Calculated properties

Formula	Space group	Theory	Remark	Formation energy [eV per atom]	lab value
cubic SrF<sub>2</sub>	-	SCAN	-	-4.25	formation enthalpy = -1215 kJ/mol (298 K)
Tl<sub>2</sub>CdSnSe<sub>4</sub>	I-42m	DFT-LDA	-	-0.39	-
OsSe2	Pa-3	HSE06, corrected for spin-orbit coupling	-	-0.34	formation enthalpy = -120.1 kJ/mol (cubic, 298 K)
tetragonal CsAuBr3 perovskite	I4/mmm	HSEsol	-	-0.98	-
β-Ag<sub>8</sub>SnSe<sub>6</sub>	-	revPBE	it relaxed far from the starting structure	-0.14	formation enthalpy = -0.221 eV per atom (from the EMF of concentration cells)
Mo<sub>5</sub>Ge<sub>3</sub>	P6<sub>3</sub>/mcm	B3LYP	-	0.14	-
chalcopyrite AgGaSe<sub>2</sub>	-	r2SCANh	-	-0.59	formation enthalpy = -239.4 kJ/mol (298 K, EMF)
KGaSnSe<sub>4</sub>	I222	BLYP	-	-0.73	-
KEuSiS<sub>4</sub>	P2<sub>1</sub>	r2SCAN+rVV10	-	-1.50	-
KEuGeS<sub>4</sub>	P2<sub>1</sub>	revPBE+D3	-	-1.21	-
zinc blende MgS	-	DFT-LDA	-	-1.45	MgS (Fm-3m): formation enthalpy = -346 kJ/mol (298.15 K)
Cr<sub>2</sub>(SO<sub>4</sub>)<sub>3</sub>	R-3	r2SCAN+U	-	-1.79	formation enthalpy = -695.7 kcal/mol (298 K)